Ga4NAs2Sb (I-42m)
functional: PET-OMat-S (machine-learned potential)
remark: without LO-TO splitting
highest-frequency Γ mode without LO–TO splitting: 494 1/cm

chalcopyrite AgGaSe2 (I-42d)
functional: PET-OMAD-S (machine-learned potential)
Hill shear modulus: 15.14 GPa
Young's modulus (Voigt–Reuss–Hill average): 41.70 GPa
stiffness matrix element C11: 73.37 GPa
stiffness matrix element C12: 52.80 GPa
stiffness matrix element C13: 48.85 GPa
stiffness matrix element C33: 65.51 GPa
measured: C11 = 80.1 GPa (inelastic neutron scattering), C12 = 51.6 GPa (inelastic neutron scattering), C13 = 52.6 GPa (inelastic neutron scattering), C33 = 70.7 GPa (inelastic neutron scattering)